Computed values

formula	symmetry	system	method	remark	result	experiment
Si3N4	#176	p = 15 GPa, P63 before relaxation	GFN1-xTB (tight binding)	-	enthalpy relative to the P63/m phase 0.000 meV/atom	-
TiVGeSi3	C2	+1.6% uniaxial strain along [001]	RPBE	-	computed band gap 0.00 eV	-
magnesium cadmium zinc sulfide Mg3CdZn2S6	#156	-	GGA-PBE	-	elastic constant C13 37.64 GPa; elastic constant C33 105.8 GPa; elastic constant C44 18.15 GPa; νH 0.335; polycrystalline longitudinal sound velocity 5.316 km s⁻¹; aggregate shear-wave velocity VS 2.650 km s⁻¹	-
antifluorite Rb2Te	-	-	rSCAN	-	cell volume per atom 52.3 Å3/atom	-
Sb2S	#64	P = 6 GPa	GGA-PBEsol	-	a 3.662 Å; b lattice parameter 13.43 Å; cell length c 10.84 Å; crystal density 6.866 g/cm^3; ⟨dNN⟩ 2.650 Å; minimum distance from Sb to its nearest neighbors 2.547 Å	-
ordered In0.5Ga0.5N	#160	-	HSE	-	computed direct gap Eg,dir 1.247 eV	In0.5Ga0.5N (alloy, wurtzite, P63mc): band gap 1.75 eV (film, 295 K, optical absorption)
ZrGe3Si2N8	#5	(001)-plane biaxial strain: -3%	GGA-PBEsol	-	avg. in-plane stress (+ = tension) -11.69 GPa	-
Hg2Sb2Te5	#164	-	PBE+D3(BJ)	-	cell volume per atom 29.4 Å3/atom	-
GeZrO4	#115	cell parameters taken from HfZrO4	PBE0	-	computed direct gap Eg,dir 2.248 eV	-
BC8 Si	-	-	GGA-PBE	-	aggregate shear-wave velocity VS 4.970 km s⁻¹; θD from the mean sound velocity 617.2 K	Debye temperature 517 K (polycrystal, calorimetric, low-temperature heat capacity); Si (Fd-3m): transverse speed of sound 5420 m/s (average value)
ordered Sr0.5Ca0.5Cd2Sb2	#164	(0001)-plane biaxial strain: +1%	r2SCAN+D3(BJ)	doubtful: it includes the strain energy of another functional's geometry	strain energy 0.604 meV/atom	-
Sn2Ge5Si5	#156	ε_[11-20] = +2%, uniaxial	DFT-LDA	-	strain energy 3.136 meV/atom; uniaxial normal stress (compression negative) 2.318 GPa	-
wurtzite CdS	-	-	GGA-PBEsol	-	elastic constant C13 45.84 GPa; elastic constant C33 96.36 GPa; elastic constant C44 15.18 GPa; νH 0.371; polycrystalline longitudinal sound velocity 4.190 km s⁻¹; aggregate shear-wave velocity VS 1.895 km s⁻¹	C13 46.38 GPa (hexagonal, single crystal), C33 93.6 GPa (hexagonal, single crystal, constant electric field), C44 14.3 GPa (wurtzite, single crystal, isothermal, static bending and torsion), Poisson's ratio 0.38, longitudinal speed of sound 4500 m/s, or 4.5 km/s (hexagonal, point group 6mm, single crystal, extensional mode), transverse speed of sound 1.79 km/s
Cu2InGaO4	P-3m1	-2.4% biaxial strain in the (0001) plane	GGA-PBEsol	-	strain energy 10.62 meV/atom; avg. in-plane stress (+ = tension) -5.657 GPa	-
platinum palladium silicide PtPdSi2	#26	uniaxial ε_[001] = +2%, ε⊥ = 0	rev-vdW-DF2	-	computed band gap 0.00 eV	-
sodium silver fluoride Na3Ag2F5	#71	ε_[001] = -1%, uniaxial	PET-MAD-S 1.6 (machine-learned potential)	-	cell volume per atom 13.5 Å3/atom	-
La2Ti2O5S	P4/mmm	-	MACE-MPA-0 (machine-learned potential)	without LO-TO splitting	highest optical phonon frequency at Γ 573 cm-1	-
AuBi intermetallic	#156	-	revTPSS	-	computed band gap 0.00 eV	-
CoTi intermetallic	#221	-	AM05	not the ground state; doubtful	total magnetic moment per atom 0.16 μB per atom	-
B-Nb2O5	-	-	r²SCAN	-	directional harmonic mean hole mass ⟨1/mh*⟩⁻¹ 3.811 mₑ	-
Cu2ClI	Amm2	-	rev-vdW-DF2	-	cell volume per atom 20.7 Å3/atom	-
CsLaNF	#160	ε_[11-20] = -3%, uniaxial	GGA-PBE	-	strain energy 5.624 meV/atom; uniaxial normal stress (compression negative) -2.553 GPa	-
CuAsF4	R-3m	-	SevenNet-0 (machine-learned potential)	-	elastic constant C11 132.2 GPa; elastic constant C12 105.2 GPa; elastic constant C13 76.59 GPa; elastic constant C33 117.3 GPa; elastic constant C44 -9.19 GPa	-
GeSi2S6	#21	-	MACE-MPA-0 (machine-learned potential)	without LO-TO splitting	highest optical phonon frequency at Γ 476 cm-1	-
Co2PdPtCu4 intermetallic	#99	P = 15 GPa	GGA-PBE	-	total magnetic moment per atom 0.46 μB per atom	-
NaLiTa2O6	R32	+4.5% uniaxial strain along [1-100]	GGA-PBE	-	computed band gap 2.85 eV	-
WMoS2Se2	-	sheet, +1.6% biaxial strain in its plane	r2SCAN+rVV10	-	strain energy 7.893 meV/atom; average in-plane stress (tensile positive) 2.530 N/m	-
ordered W0.5Mo0.5O3	#65	P = 15 GPa	GGA-PBEsol	-	cell volume per atom 13.9 Å3/atom	-
Ti2Nb3CN4	#71	-	GGA-PBEsol	-	formation energy per atom -1.37 eV atom⁻¹	-
AlSi2TaO8	#119	-	DFT-LDA	-	electron band mass 1.17 mₑ	-
CdZnV2O7	C2	-	DFT-LDA	-	formation energy per atom -2.25 eV atom⁻¹	-
Sn2CSi	#156	-	GGA-PBE	-	density of states within about 0.2 eV of the Fermi energy 0.413 states/eV per atom	-